Task: estimate the r2SCAN+D3(BJ) result for LaCuOSe (space group P4/nmm, no. 129) (-1% biaxial strain in the (110) plane).
Answer: mh* (harmonic average over directions) 0.704 mₑ, elastic strain energy 1.690 meV per atom and direction-averaged in-plane stress σip (positive for tension) -1.454 GPa
In the lab, LaCuOSe (P4/nmm) shows a hole mass of 1.6 m_e (1.7e+21 carriers per cm³, 298 K, Mg-doped, degenerate p-type, epitaxial film, free-carrier absorption).

Q: What does PBEsol give for Ga₅PAs₄ (space group R3m, no. 160) (+1% biaxial strain in the (0001) plane)?
A: The mh* (harmonic average over directions) is 0.092 mₑ, the elastic strain energy is 2.057 meV per atom and the direction-averaged in-plane stress σip (positive for tension) is 1.603 GPa.

Task: estimate the PBE result for HfZr (space group Pm3̄m, no. 221) (remark: doubtful: it includes the strain energy of another functional's geometry).
Answer: E_f 0.15 eV per atom

Q: What does PBEsol give for InGa₂As₃ (space group P3m1, no. 156)?
A: The mean nearest-neighbour distance is 2.479 Å, the a is 4.105 Å, the c-axis length is 10.09 Å and the average distance from the As site to its 4 nearest neighbors is 2.519 Å.

Task: estimate the GFN1-xTB (tight binding) result for TiN.
Answer: incompressibility 235 GPa
When TiN (Fm-3m) is measured, the bulk modulus is 292 GPa.

Q: What does RPBE give for FeCoPtNi (space group Pmmm, no. 47) (+0.75% uniaxial strain along [010])?
A: The magnetization M is 1.40 μ_B/atom.
In experiments on unstrained Fe0.25Co0.25Ni0.25Pt0.25 (alloy, Fm-3m), the saturation moment per atom is 1.464 μB (magnetization isotherm at 50 K).

Task: estimate the PBE result for ZrV2H4 (space group I41/a).
Answer: V/N 8.4 A^3/atom

Task: estimate the PBEsol result for TiSi3O8 (space group P-4m2) (+2% uniaxial strain along [001], other dimensions held).
Answer: elastic strain energy 3.495 meV per atom and σ (uniaxial, tension positive) 3.265 GPa